| Crystal | Space group | Case | Method | Remark | Result | experiment |
|---|---|---|---|---|---|---|
| HgZnSe2 | Cm | Cm order with 54% unlike pairs | Stillinger-Weber (force field) | - | volume per atom 25.3 Å3/atom | - |
| Ti3Cu4SiGe | P-6 | - | DFT-PBEsol | - | volume per atom 13.6 Å3/atom | - |
| Fe7Ni | Pmmm | +2% biaxial strain in the (100) plane | EAM (force field) | - | strain energy 4.455 meV atom⁻¹; average in-plane stress (tensile positive) 3.068 GPa | - |
| C6H10INO2 | P-1 | at 4 GPa | r²SCAN+rVV10 | - | hole effective mass m_h* harmonically averaged over directions 2.358 m₀ | - |
| Mg3SeTe2 | P-3m1 | - | DFT (LDA) | - | effective mass of electrons 0.22 m₀ | - |
| RuNiGeSi | P21 | - | SCAN | doubtful: the average over energy may be far from the value at the Fermi level itself, and can even change the other way | D(E) averaged from about 0.2 eV below to about 0.2 eV above E_F 0.200 states/eV per atom | - |
| SnSi5 | C222 | - | GLLB-SC | - | effective mass of electrons 0.29 m₀ | - |
| MnAuCoGe | F-43m | - | DFT-PBEsol | - | net spin moment 1.20 μ_B/atom | - |
| SnHfGe2 | Pmc21 | - | DFT-HSE06 | - | calculated band gap 0.00 eV | - |
| TiRhCoTl | I-4m2 | on the lattice of TiRhCoCd | revTPSS | - | D(E) averaged from about 0.2 eV below to about 0.2 eV above E_F 0.414 states/eV per atom; mean Fermi speed 3.635 10⁵ m/s; spin polarization around the Fermi energy 78.67 %; maximum local spin moment 1.012 Bohr magnetons | - |
| La8Pt2Se2TeS3 | C2/m | -0.75% biaxial strain in the (100) plane | HISS | - | calculated band gap 0.00 eV | - |
| A15 Nb3Al | - | -1.5% uniaxial strain along [001] | DFT-HSE06 | - | D(E) averaged from about 0.2 eV below to about 0.2 eV above E_F 1.045 states/eV per atom; strain energy -1.723 meV atom⁻¹; uniaxial stress (+ tensile, − compressive) -0.543 GPa | - |
| 1T'-TaTe2 | C2/m | at 6 GPa | r²SCAN+D3(BJ) | - | volume per atom 23.8 Å3/atom | TaTe2 (C2/m) at ambient pressure: volume = 26.32 Å³/atom (diffraction) |
| CsCl-type RhIn | Pm-3m | - | SevenNet-l3i5 (machine-learned potential) | - | volume per atom 17.1 Å3/atom | volume = 16.32 Å³/atom (diffraction) |
| Mg2As2O7 | P-1 | - | SevenNet-0+D3(BJ) (machine-learned potential) | - | incompressibility 93 GPa | - |
| ZrSnS2Se2 | P3m1 | - | HSE06@PBE | - | calculated band gap 1.33 eV | - |
| Ti2BiAs | R-3m | - | DFT-r2SCAN | - | θ_D^el 311.6 K | - |
| Sc5RhNi4 | P4/mmm | - | OFR2 | - | D(E) averaged from about 0.2 eV below to about 0.2 eV above E_F 0.598 states/eV per atom | - |
| IrCo3Pt | R3m | - | DFT-r2SCAN | - | D(E) averaged from about 0.2 eV below to about 0.2 eV above E_F 0.894 states/eV per atom; spin polarization around the Fermi energy -60.00 %; maximum local spin moment 2.072 Bohr magnetons | - |
| AlGaNb2O8 | Cm | +1% uniaxial strain along [001] | DFT (LDA) | - | calculated min. direct gap 3.783 eV | - |
| Cs2NaLi2Br5 | P-1 | - | PET-OMat-S (machine-learned potential) | - | volume per atom 36.7 Å3/atom | - |
| HfV2CrC4 | R3m | - | SevenNet-l3i5 (machine-learned potential) | - | lowest ω_opt(Γ) (< 0 if imaginary) 93.97 cm⁻¹ | - |
| Cd2Ga2Sn3 | P-1 | P-1 order with 50% unlike pairs | DFT-PBEsol | - | volume per atom 23.7 Å3/atom | - |
| BaPbSn2O6 | Pmm2 | - | DFT-r2SCAN | - | distance from lead to the furthest atom in its first coordination sphere 2.591 angstrom | - |